First-principles data

formula  space group  case  theory  remark  result  measured
2H-WS$_{2}$  -  under +2.4% shear between [0001] and [11$\bar{2}$0]  r2SCAN+D3(BJ)  -  mean distance to the nearest neighbour 2.404 Å; shortest distance from S to its first shell of neighbours 2.404 Å; longest distance from S to its first shell of neighbours 2.406 Å  -
Y$_{3}$SbTe$_{2}$  Immm  -  DFT (PBEsol)  -  volume 28.3 Å³ per atom  -
Hf6N2O  P-31m  at 2.5 GPa  DFT (PBEsol)  -  volume 14.8 Å³ per atom  -
Co$_{3}$IrPt$_{8}$  C2/m  -  HISS  -  density of states within about 0.4 eV of the Fermi level 0.435 states/eV per atom; spin polarisation near the Fermi level -1.52 %; largest spin moment on one atom 2.552 μB; energy of mixing from IrPt2 and CoPt2 in the Immm structure -40.63 meV/atom  -
ordered Sc$_{0.75}$Ga$_{0.25}$N  Cmmm  (010)-plane biaxial strain: -1%  DFT (PBEsol)  -  lowest optical phonon at the zone centre (negative if imaginary) 79.32 cm⁻¹  -
RbBiSeTe  R3m  -  DFT (r2SCAN)  -  static dielectric constant 37.0  -
Ti$_{2}$RuZn  P4/mmm  -  DFT (r2SCAN)  -  volume 14.8 Å³ per atom  -
V$_{4}$CrW  P2/m  -  HSE12s  -  volume 13.1 Å³ per atom  -
Ta$_{3}$Ir$_{6}$Cu$_{2}$Au  Immm  -  r2SCAN+SOC  -  density of states within about 0.4 eV of the Fermi level 0.552 states/eV per atom  -
LaYCu$_{2}$  Fm$\bar{3}$m  -  DFT (PBEsol)  without LO-TO splitting  highest zone-center phonon frequency 130 cm⁻¹  -
Ti4C3  C2/m  -  PET-MAD-S 1.6 (machine-learned potential)  -  volume 11.6 Å³ per atom  -
Cs3K2AuSb2  R-3m  -1.2% biaxial strain in the (0001) plane  DFT (r2SCAN)  -  strain normal to the (0001) plane 0.340 %  -
Cd$_{3}$SnTe$_{4}$  I$\bar{4}$2m  -  PET-OMat-S (machine-learned potential)  doubtful: the cell is unstable against strain in DFT  shear modulus (Hill average) 6.57 GPa; Young's modulus (Hill average) 18.44 GPa; elastic constant C11 40.47 GPa; elastic constant C12 28.08 GPa; elastic constant C13 27.38 GPa; elastic constant C33 40.72 GPa  -
SiTiN$_{2}$O  I4mm  -  SevenNet-0 (machine-learned potential)  -  lowest optical phonon at the zone centre (negative if imaginary) 217.1 cm⁻¹  -
ilmenite-type MgGeO$_{3}$  R$\bar{3}$  -  DFT (r2SCAN)  -  volume 9.7 Å³ per atom  volume = 9.67 Å³/atom (diffraction)
Ta$_{5}$MoPt$_{2}$  P$\bar{4}$m2  -  PET-MAD-S 1.6 (machine-learned potential)  -  shear modulus (Hill average) 57.48 GPa; Young's modulus (Hill average) 157.0 GPa; highest zone-centre vibration of the computed cell 255.6 cm⁻¹; energy of mixing from Mo3Pt and Ta3Pt in the Pm-3n structure -30.82 meV/atom; Poisson's ratio (Hill average) 0.366; longitudinal speed of sound in a polycrystal 3.973 km/s  -
NaCuS  F-43m  -  PBEsol+D3(BJ)  doubtful: the cell is unstable against strain in DFT  elastic constant C11 99.90 GPa; elastic constant C12 37.87 GPa; elastic constant C44 -12.14 GPa  -
HfIr$_{7}$  Fm$\bar{3}$m  -  MACE-MPA-0 (machine-learned potential)  -  shear modulus (Hill average) 180.3 GPa; Young's modulus (Hill average) 458.1 GPa; elastic constant C11 519.2 GPa; elastic constant C12 238.8 GPa; elastic constant C44 213.4 GPa; Poisson's ratio (Hill average) 0.270  -
Ga$_{5}$AlP$_{3}$Sb$_{3}$  P3m1  -  PET-MAD-S 1.6 (machine-learned potential)  -  elastic constant C44 34.33 GPa; Poisson's ratio (Hill average) 0.248; Vickers hardness (empirical estimate) 5.700 GPa; longitudinal speed of sound in a polycrystal 4.884 km/s; transverse speed of sound in a polycrystal 2.826 km/s; elastic Debye temperature 321.9 K  -
ScTiMo$_{4}$  F$\bar{4}$3m  -  hybrid DFT (HSE06)  -  density of states within about 0.2 eV of the Fermi level 0.624 states/eV per atom; shear modulus (Hill average) 66.85 GPa; Young's modulus (Hill average) 179.9 GPa; elastic constant C11 265.9 GPa; elastic constant C12 158.8 GPa; elastic constant C44 77.52 GPa  -
ordered Sn$_{0.5}$Ge$_{0.5}$  P$\bar{6}$m2  uniaxial [0001] strain of -0.75%  DFT (PBEsol)  -  density of states within about 0.2 eV of the Fermi level 0.050 states/eV per atom; energy relative to the unstrained cell 0.557 meV/atom; uniaxial stress, positive in tension -0.840 GPa  -
PtSeTe  P$\bar{3}$m1  uniaxial [1$\bar{1}$00] strain of -2.25%  r2SCAN+D3(BJ)  -  volume 22.4 Å³ per atom  -
Cd$_{2}$MgSTe$_{2}$  Imm2  -  DFT (r2SCAN)  without LO-TO splitting  highest zone-center phonon frequency 304 cm⁻¹  -
Nb$_{5}$Mo$_{3}$  Pmm2  -  hybrid DFT (HSE06)  -  volume 16.8 Å³ per atom  -
In$_{2}$AlAs$_{2}$Bi  Imm2  -  hybrid DFT (HSE06)  -  theoretical band gap 0.00 eV  -
ZrPtSSe$_{3}$  P3m1  -  r2SCAN+SOC  doubtful: it includes the strain energy of another functional's geometry  formation energy -1.07 eV per atom  -
TaNbCN  Imm2  -  r2SCAN+rVV10  -  density of states within about 0.2 eV of the Fermi level 0.579 states/eV per atom; mean Fermi velocity 3.151 10⁵ m/s  -
TaRhCoZn  I$\bar{4}$m2  -  hybrid DFT (HSE06)  without LO-TO splitting  highest zone-center phonon frequency 234 cm⁻¹  -
ordered CuIn$_{0.2}$Al$_{0.8}$  P4/mmm  -  DFT (r2SCAN)  -  density 6.497 g/cm³; mean distance to the nearest neighbour 2.586 Å; lattice constant a 2.927 Å; lattice constant c 16.13 Å; mean distance from the Cu site to its first shell of neighbours 2.692 Å  -
TiPdCuIn  F$\bar{4}$3m  -  DFT (PBEsol)  -  bulk modulus 150 GPa  -
BiSeCl  P2$_{1}$/m  -  rVV10  -  formation energy -0.74 eV per atom  -
Ca$_{3}$YLu$_{2}$Ni$_{6}$  Cmmm  -  DFT (r2SCAN)  -  lowest optical phonon at the zone centre (negative if imaginary) 61.86 cm⁻¹  -